DFT results

* cubic zinc peroxide: HSE calculated energy gap 4.46 eV [expt.: ZnO2 (Pa-3): band gap = 4.6 eV (nanostructure, optical absorption)]